We ran r2SCAN+U on CuSeO4 (space group C222_1, orthorhombic) and found that its J_s is 0.14 T.

We ran DFT-r2SCAN on Ta4GaC3 (space group P6_3/mmc, hexagonal) and found that its G is 158 GPa, its Young modulus is 393 GPa, its Poisson's coefficient ν is 0.24, its crystal density is 13.6 g/cm3, its inverse volume compressibility is 253 GPa and its universal elastic anisotropy index is 0.11.

When NbMnRuGe (space group F-43m) is calculated with DFT-r2SCAN, the E_f is -0.24 eV atom⁻¹.

When Ca2Zn4AlGe3 (space group P-4m2, tetragonal) is calculated with DFT-r2SCAN, the R at λ = 450 nm is 58 %, the R at λ = 550 nm is 50 %, the R at λ = 633 nm is 49 % and the R at λ = 650 nm is 48 %.

We ran DFT-r2SCAN on CaLa3Al8 (space group R3m, rhombohedral) and found that its average partial charge on calcium by Bader partitioning is 1.26 e, its average partial charge on lanthanum by Bader partitioning is 1.08 e and its average partial charge on aluminum by Bader partitioning is -0.56 e.

When NaCdBi (space group P6_3mc, hexagonal) is calculated with r2SCAN+rVV10, the imaginary dielectric function ε_2 (interband only) at 3 eV is 16 and the imaginary dielectric function ε_2 (interband only) at 5 eV is 6.1.

When C18H15NO6 (space group P-1, triclinic) is calculated with DFT-HSE06, the calculated smallest direct band-gap energy E_g,dir is 3.65 eV and the calculated energy gap including spin-orbit interaction is 3.65 eV.

We ran DFT-r2SCAN on YAg2Zn9 (space group R-3m, rhombohedral) and found that its 4d-projected local density of states at the Fermi level per eV per yttrium atom is 0.68, its 4d-projected local density of states at the Fermi level per eV per silver atom is 0.039 and its 3d-projected local density of states at the Fermi level per eV per zinc atom is 0.006.

We ran DFT-HSE06 on Na3Tb2DyS6 (space group C2/m, monoclinic) (remark: 4f levels left out) and found that its calculated bandgap is 3.18 eV.

When bismite (Bi2O3) is calculated with DFT-r2SCAN, the rate of change of the band gap with pressure is -59.1 meV/GPa, the calculated slope of E_g versus the natural logarithm of volume is 2.93 eV, the calculated hydrostatic deformation potential of the lowest direct gap (dE/d ln V) is 2.23 eV and the inverse volume compressibility is 49.5 GPa. When it is measured, the bulk modulus is 85.4 GPa (alpha, monoclinic, powder, 300 K, high-pressure synchrotron XRD).

We ran DFT-r2SCAN on Ti5Si2Sb (space group I4/mcm) and found that its bare conduction-electron plasma energy E_p is 2.43 eV, its minimum unscreened ħω_p over polarizations is 2.12 eV, its energy of the lowest-lying plasmon is 18.32 eV, its percentage of solar radiation absorbed by an opaque slab is 48 %, its visible light transmittance of a 10 nm film is 27 % and its spectral width of the hyperbolic regime is 0.00 eV.

When Co2Mn3O8 (space group Pmn2_1, orthorhombic) is calculated with r2SCAN+U, the effective valence band density of states (300 K) is 5.4e+20 cm⁻³, the spacing between the uppermost valence band and the next one of like spin is 0.00 eV and the ΔE to VB top of opposite spin is 0.13 eV.

We ran DFT-r2SCAN on BaRuZnP (space group P4/nmm) and found that its magnitude of C_Q(Ru) is 67.2 MHz, its highest-frequency Ru NQR line is 20.2 MHz, its EFG tensor eigenvalue V_zz for Zn is 1.46 ×10²¹ V/m², its (V_xx − V_yy)/V_zz at the Zn site is 0.00, its magnitude of C_Q(Zn) is 4.30 MHz and its highest-frequency Zn NQR line is 1.29 MHz.

When YRhZn4 (space group F-43m) is calculated with DFT-r2SCAN, the distance to the convex hull is 0.0 meV atom⁻¹, the cohesive energy of the solid is 3.09 eV atom⁻¹ and the crystal density is 8.13 g/cm3.

We ran DFT-r2SCAN on ScHf3Ni12 (space group P4/mmm, tetragonal) and found that its imaginary dielectric function ε_2 (interband only) at 3 eV is 26 and its imaginary dielectric function ε_2 (interband only) at 5 eV is 8.2.

We ran r2SCAN+rVV10 on In2NpCl6 (space group P42/mnm) and found that its total magnetic moment per atom is 0.00 Bohr magnetons per atom.

We ran DFT-r2SCAN on Mg5Pd6Bi (space group Cmmm) and found that its volume-normalised absorption cross-section of a small spherical particle in water over 400–700 nm is 27 μm²/μm³ and its volume-normalised absorption cross-section of a small spherical particle in water over 700–1350 nm is 4.2 μm²/μm³.

When Eu5(BO3)3Cl (space group C222_1, orthorhombic) is calculated with DFT-r2SCAN, the E_f is -3.02 eV atom⁻¹.

We ran DFT-HSE06 on NbO2 (space group I4_1/a, tetragonal) and found that its calculated bandgap is 1.28 eV. In experiments on NbO2 (distorted rutile, body-centred tetragonal, I41/a), the band gap is 0.85 eV (film, optical absorption).

When BaPd3Bi (space group Imma) is calculated with r2SCAN+rVV10, the average partial charge on barium by Bader partitioning is 1.35 e, the average partial charge on palladium by Bader partitioning is -0.45 e and the average partial charge on bismuth by Bader partitioning is 0.01 e.

We ran DFT-r2SCAN on Zr6ZnGa2 (space group P-62m, hexagonal) and found that its cell volume per atom is 20.5 Å^3/atom.

We ran DFT-r2SCAN on LaPtGe2 (space group Cmcm) and found that its B_0 is 106 GPa.

We ran DFT-r2SCAN on Rb2Zn2O3 (space group C2/m, monoclinic) and found that its splitting of the top two valence bands is 0.09 eV.

When LaAu4Al8Si (space group P4mm, tetragonal) is calculated with DFT-r2SCAN, the bare conduction-electron plasma energy E_p is 4.26 eV, the minimum unscreened ħω_p over polarizations is 2.44 eV, the energy of the lowest-lying plasmon is 14.81 eV, the percentage of solar radiation absorbed by an opaque slab is 41 %, the visible light transmittance of a 10 nm film is 31 % and the spectral width of the hyperbolic regime is 0.00 eV.